[GGA-PBEsol] rock-salt NaCl: electron effective mass = 0.39 m_e
[GGA-PBEsol] cubic Cs2AgInCl6, fixed Cs2AgBiCl6 cell: minimum optical phonon frequency ω_min at the Γ point (imaginary modes negative) = 35.90 cm^-1, optical birefringence (extraordinary minus ordinary) = 0.000
[GFN1-xTB (tight binding)] zinc-blende InP (space group F-43m): cell volume per atom = 26.7 Å³ per atom; vs experiment: volume 25.41 Å³/atom (diffraction)
[GGA-PBE] yttrium boride YB6 (space group Pm-3m): cell volume per atom = 9.8 Å³ per atom
[GGA-PBEsol] MgGeN2 (space group P3m1), under biaxial strain of +1.6% in the (0001) plane: cell parameter a = 3.260 Å, c = 5.327 Å, mass density = 4.231 g/cm^3, mean nearest-neighbor separation = 1.887 Å, shortest Mg–neighbor distance in the first coordination shell = 2.004 Å, largest Mg–ligand distance in the first coordination shell = 2.149 Å; vs experiment: unstrained MgGeN2 (Pna21): density 4.41 g/cm³ (X-ray density, X-ray powder diffraction)
[PET-OMAD-S (machine-learned potential)] L21 ScNi2Sn: G_Hill = 54.55 GPa, Young's modulus (Voigt–Reuss–Hill average) = 144.0 GPa, elastic stiffness c11 = 176.9 GPa, elastic stiffness c12 = 111.8 GPa, elastic stiffness c44 = 77.10 GPa, Voigt-Reuss-Hill Poisson ratio ν_VRH = 0.320
[WC] wurtzite ZnO (space group P63mc), under biaxial strain of +2.4% in the (0001) plane: hole effective mass (harmonic mean over directions) = 0.389 m_e, E_strained − E_unstrained = 7.994 meV/atom, mean in-plane stress (negative in compression) = 4.684 GPa; vs experiment: unstrained ZnO (wurtzite, P63mc): hole mass 0.59 m_e
[GGA-PBE] intermetallic TiWRhCu (space group P4mm) (remark: doubtful: it includes the strain energy of another functional's geometry): formation energy = -0.13 eV atom⁻¹
[PBEsol+U] rubidium vanadium oxide Rb3VO8 (space group I-42m): calculated E_g (direct) = 1.620 eV
[PET-OMAD-S (machine-learned potential)] strontium magnesium silicide SrMg2Si2 (space group P-3m1): cell volume per atom = 25.5 Å³ per atom
[GGA-PBEsol] nickel silicide Ni3Si (space group Pm-3m): cell volume per atom = 10.4 Å³ per atom
[PET-OMAD-S (machine-learned potential)] Ba2Mg4SbAs3 (space group Cm): cell volume per atom = 27.8 Å³ per atom
[WC] calcium lead sulfide CaPbS2 (space group P4/mmm) (remark: doubtful: it includes the strain energy of another functional's geometry): alloy formation enthalpy from the Fm-3m parent compounds CaS and PbS = 15.57 meV/atom
[PET-OMAD-S (machine-learned potential)] intermetallic Sr2Bi (space group I4/mmm): formation energy = -0.80 eV atom⁻¹
[GGA-PBEsol] intermetallic MoRhCo2 (space group P4/mmm): cell volume per atom = 12.1 Å³ per atom
[PET-OMAD-S (machine-learned potential)] TaPd2 (space group Immm): B_0 = 216 GPa
[r2SCAN meta-GGA] zirconium vanadium boride ZrV2B6 (space group R-3m) (remark: doubtful: it includes the strain energy of another functional's geometry): alloy formation enthalpy from the P6/mmm parent compounds ZrB2 and VB2 = 104.2 meV/atom
[GGA-PBEsol] Al3PSb2 (space group I-4m2): B_0 = 62 GPa
[PET-OMat-S (machine-learned potential)] hafnium ruthenium nickel silicide HfRuNiSi2 (space group I-4m2) (remark: without LO-TO splitting): highest Γ-point phonon frequency = 515 cm^-1
[GGA-PBEsol] calcium beryllium nitride CaBe2N2 (space group I4/mcm) (remark: without LO-TO splitting): highest Γ-point phonon frequency = 1113 cm^-1
[HSE06@PBE] double perovskite Ba2MgWO6 (space group Fm-3m), P = 5 GPa: calculated E_g (direct) = 4.816 eV
[GGA-PBEsol] face-centered cubic Pt, +3% (001) biaxial strain, out-of-plane dimension fixed: bulk resistivity at room temperature = 12.1 μΩ-cm; vs experiment: unstrained Pt (Fm-3m): resistivity 9.81 μΩ cm (273 K, bulk metal)
[GGA-PBEsol] AlBAs2 (space group R3m), under biaxial strain of -0.75% in the (0001) plane (remark: doubtful: the gap is so narrow that the bands may be inverted): electron effective mass = 0.32 m_e
[TPSS] intermetallic MgZnSn (space group F-43m): cell volume per atom = 21.8 Å³ per atom
[RPBE] L10 TiAl, +2% [110] uniaxial strain: calculated E_g = 0.00 eV; vs experiment: unstrained TiAl (phase not stated): band gap 0 eV (metallic, no gap)
[PBE+D3(BJ)] 2H-SnS2, under biaxial strain of +1% in the (0001) plane (remark: doubtful): hole effective mass (harmonic mean over directions) = 0.469 m_e
[GGA-PBEsol] Rb (space group Im-3m), P = 4 GPa: B_0 = 14 GPa; vs experiment: Rb (bcc, Im-3m) at ambient pressure: bulk modulus 2.5 GPa
[GGA-PBEsol] SiSn (space group P3m1) (remark: without LO-TO splitting): highest Γ-point phonon frequency = 447 cm^-1
[GGA-PBEsol] hafnium zirconium carbide Hf2ZrC3 (space group P-3m1), fixed Hf2TiC3 cell: N(E) within ~0.2 eV of E_F = 0.138 states/eV per atom, orientationally averaged unscreened plasma frequency = 3.477 eV, ab-plane unscreened plasma frequency = 3.449 eV, intraband plasma frequency ω_p (E ∥ c) = 3.533 eV, directionally averaged resistivity–mean free path product = 27.94 10⁻¹⁶ Ω m², ρλ perpendicular to the c-axis = 28.79 10⁻¹⁶ Ω m²
[GGA-PBE] B2 PdCu, P = 5 GPa: cell volume per atom = 13.3 Å³ per atom; vs experiment: PdCu (Pm-3m) at ambient pressure: volume 13.34 Å³/atom (diffraction)
[PET-OMat-S (machine-learned potential)] ScY2GaN4 (space group R-3m): B_0 = 168 GPa
[PET-MAD-S 1.6 (machine-learned potential)] sodium vanadium selenide Na3VSe4 (space group I-43m): minimum optical phonon frequency ω_min at the Γ point (imaginary modes negative) = 75.71 cm^-1